Calculated properties

## InPd₆Te (P4/mmm), ε_[110] = +1%, uniaxial
PBEsol results
calculated energy band gap: 0.00 eV

## BiF₅N₂ (Immm)
DD-PBE0 results
calculated energy band gap: 7.44 eV

## InAl3Se4 (P63mc)
HSE06+D3(BJ) results
calculated energy band gap: 1.79 eV

## HgNaSe (C2/m), [001] axis strained by +2%, remaining dimensions unchanged
HSE06 results
calculated energy band gap: 2.00 eV

## AgAl₃Ni₂ (P3m1)
WC results
calculated energy band gap: 0.00 eV

## YSc2Hf3N6 (C2/m), +2% biaxial strain in the (010) plane
r2SCAN results
calculated energy band gap: 0.00 eV

## MgMnO₈W₂ (P2), ↑↑ spin arrangement
B1WC results
calculated energy band gap: 2.41 eV

## stolzite (O₄PbW)
TASK results
calculated energy band gap: 4.03 eV
lab value: optical gap 3.8 eV (Urbach fit of room-temperature absorption edge)